{"formula": "Al2B4N5As", "sg": "Amm2", "xc": "PBE+D3(BJ)", "volume [Å3/atom]": 12.8}
{"formula": "tetragonal MnNi6Pd", "sg": "P4/mmm", "xc": "GGA-PBEsol", "density of states within about 0.2 eV of the Fermi energy [states/eV per atom]": 1.476, "DOS spin polarization near EF [%]": -29.14, "maximum local spin moment [μB]": 3.031}
{"formula": "monoclinic HfO6RuSr2", "sg": "C2/m", "xc": "DFT-LDA", "remark": "doubtful: it includes the strain energy of another functional's geometry", "formation energy [eV per atom]": -2.92}
{"formula": "Cu3Sn", "sg": "P63/mmc", "case": "-2% biaxial strain in the (0001) plane", "xc": "DFT-LDA", "remark": "doubtful", "E(ε) − E(0) [meV/atom]": 6.990}
{"formula": "tetragonal ordered Sc0.5Al0.5N", "sg": "P4/mmm", "case": "under uniaxial strain of -2% in the [100] direction", "xc": "RPBE", "lowest ω_opt(Γ) (< 0 if imaginary) [1/cm]": -45.95}
{"formula": "α-cristobalite silicon dioxide", "sg": "P41212", "case": "uniaxial [001] strain of -1.5%, laterally clamped", "xc": "Vashishta (force field)", "remark": "without LO-TO splitting", "maximum zone-center phonon frequency (no LO-TO splitting) [1/cm]": 597, "experimental value": "unstrained SiO2 (P41212): highest zone-centre phonon = 1196 cm⁻¹ (powder, infrared spectroscopy)"}
{"formula": "monoclinic GeIn2O7Si", "sg": "Cm", "case": "under uniaxial strain of -2% in the [100] direction", "xc": "HSE06@PBE", "calculated smallest valence-to-conduction band gap at the same k-point [eV]": 4.365}
{"formula": "tetragonal CaO3Os", "sg": "I4/mcm", "case": "under uniaxial strain of +1.5% in the [110] direction", "xc": "PET-MAD-S 1.6 (machine-learned potential)", "volume [Å3/atom]": 11.7}
{"formula": "alpha-cuprous aluminum chloride", "case": "under uniaxial strain of +1% in the [001] direction", "xc": "GGA-PBEsol", "average Poisson strain [%]": -0.514}
{"formula": "tetragonal BaCaFe2O6", "sg": "P4/mmm", "case": "non-spin-polarized", "xc": "RPBE", "density of states within about 0.2 eV of the Fermi energy [states/eV per atom]": 1.428}
{"formula": "hexagonal Fe2Mo", "sg": "P63/mmc", "case": "(10-10) biaxial strain, ε = +2%", "xc": "EAM (force field)", "E(ε) − E(0) [meV/atom]": 11.38, "average of the two in-plane principal stresses (tension taken as positive) [GPa]": 6.864}
{"formula": "Mo4GaSe8", "sg": "F-43m", "case": "-0.5% biaxial strain in the (111) plane", "xc": "GGA-PBEsol", "lattice parameter a [Å]": 10.11, "density [g/cm^3]": 6.983, "⟨dNN⟩ [Å]": 2.436, "smallest first-neighbour distance of gallium [Å]": 2.407, "maximum distance from Ga to its first-shell neighbors [Å]": 2.410, "perpendicular strain ε⊥ along the (111) normal [%]": 0.629, "experimental value": "unstrained Mo4GaSe8 (F-43m): a = 10.165 Å (100 K, diffraction)"}
{"formula": "tetragonal Al2LaLuO6", "sg": "I-42m", "case": "(100) biaxial strain, ε = +2.4%", "xc": "HSE06 hybrid DFT", "calculated smallest valence-to-conduction band gap at the same k-point [eV]": 5.153}
{"formula": "trigonal ordered In0.5Ga0.5As", "sg": "P3m1", "case": "(0001) biaxial strain, ε = -1.5%", "xc": "r²SCANh", "calculated smallest valence-to-conduction band gap at the same k-point [eV]": 0.343, "experimental value": "In0.5Ga0.5As (alloy, F-43m): band gap = 0.72 eV (polycrystal, 300 K, direct, n = 5e16 to 2.5e18 cm-3, photoconductivity)"}
{"formula": "monoclinic AgIn", "sg": "C2/m", "case": "(001) biaxial strain, ε = -1.5%", "xc": "GGA-PBEsol", "lowest ω_opt(Γ) (< 0 if imaginary) [1/cm]": 65.94}
{"formula": "trigonal Bi2CuLaSe5", "sg": "P3m1", "xc": "PBE+D3(BJ)", "calculated band gap [eV]": 0.00}
{"formula": "hexagonal GaIn2O6Sc", "sg": "P-6m2", "case": "under 2 GPa pressure", "xc": "GGA-PBE", "volume [Å3/atom]": 12.5}
{"formula": "tetragonal Al3Co", "sg": "P4/mmm", "case": "(001) biaxial strain, ε = +2.4%", "xc": "GGA-PBEsol", "volume [Å3/atom]": 14.1}
{"formula": "tetragonal ordered Al0.5In0.5N", "sg": "P4/mmm", "xc": "PET-OMat-S (machine-learned potential)", "VRH shear modulus G [GPa]": 121.3, "Young's modulus E in the Hill approximation [GPa]": 299.1, "single-crystal elastic constant C11 [GPa]": 377.7, "single-crystal elastic constant C12 [GPa]": 45.16, "single-crystal elastic constant C13 [GPa]": 135.9, "single-crystal elastic constant C33 [GPa]": 292.8}
{"formula": "rhombohedral HfO6PbTi2", "sg": "R32", "xc": "GGA-PBE", "formation energy [eV per atom]": -2.50}
{"formula": "ferroelectric LiNbO3", "sg": "R3c", "case": "-1.5% biaxial strain in the (0001) plane", "xc": "RPBE", "remark": "doubtful", "conduction-band effective mass [m0]": 1.23}
{"formula": "orthorhombic NiRhRu2", "sg": "Pmmm", "xc": "PET-OMat-S (machine-learned potential)", "lowest ω_opt(Γ) (< 0 if imaginary) [1/cm]": 137.6}
{"formula": "TmNi2B2C", "sg": "I4/mmm", "xc": "GGA-PBE", "lattice parameter a [Å]": 3.534, "c-axis lattice parameter [Å]": 10.38, "density [g/cm^3]": 8.197, "⟨dNN⟩ [Å]": 1.855, "smallest first-neighbour distance of nickel [Å]": 2.087, "maximum distance from Ni to its first-shell neighbors [Å]": 2.087, "experimental value": "a = 3.49, c = 10.628 Å (5 K, 11B-enriched, neutron powder diffraction)"}
{"formula": "Ga3AlO6", "sg": "Cm", "case": "+0.5% biaxial strain in the (100) plane", "xc": "PBE0@PBE", "calculated band gap [eV]": 4.85, "experimental value": "Al0.5Ga1.5O3 (alloy, monoclinic beta, C2/m): band gap = 5.15 eV (film, XPS energy loss onset)"}